## TaRu (Imma)
PET-OMat-S (machine-learned potential) results
volume per atom: 16.2 Å³ per atom
experimental value: TaRu (P4/mmm): volume = 15.37 Å³/atom (diffraction)

## Ba2Mo2NO5 (P4/mmm)
MACE-MPA-0 (machine-learned potential) results
volume per atom: 14.2 Å³ per atom

## NiV2O6 (Cmmm)
SevenNet-0 (machine-learned potential) results
volume per atom: 10.3 Å³ per atom
experimental value: NiV2O6 (P-1): volume = 10.88 Å³/atom (diffraction)

## CsCrV2O7 (P2/c)
PBE+U results
volume per atom: 14.1 Å³ per atom

## Pt6AgAu (P4/mmm), (001) in-plane biaxial strain of +3%
DFT-LDA results
volume per atom: 15.4 Å³ per atom

## NbSn2PtTe8 (P3m1)
rev-vdW-DF2 results
volume per atom: 28.7 Å³ per atom

## Hg2SeTe (P-4m2), P-4m2 atomic arrangement with 33% mixed pairs
MACE-MPA-0 (machine-learned potential) results
volume per atom: 34.0 Å³ per atom

## KNa2Au3AsP (P1)
PET-OMat-S (machine-learned potential) results
volume per atom: 24.5 Å³ per atom

## HgMg2S2Te (P3m1), uniaxial strain ε = -0.5% along [0001]
HSE06 hybrid DFT results
volume per atom: 26.8 Å³ per atom

## TiZrCN (P4/mmm)
DFT (PBEsol) results
volume per atom: 11.0 Å³ per atom

## V2MnPd9 (P4/mmm)
HSE06 hybrid DFT results
volume per atom: 15.0 Å³ per atom

## CsSnH (P21/m)
r2SCAN meta-GGA results
volume per atom: 34.2 Å³ per atom